First-principles data

[the RPA on formation and cohesion (on r2SCAN's orbitals)] fluoranil (P2₁/c): E_coh (RPA) = 4.92 eV atom⁻¹, formation energy E_f at the RPA level = -0.72 eV atom⁻¹
[r2SCAN] copper indium diselenide (Pna2₁), no spin: bulk modulus B = 61 GPa; vs experiment: CuInSe2 (I-42d): bulk modulus = 72 GPa (X-ray diffraction in a diamond anvil cell)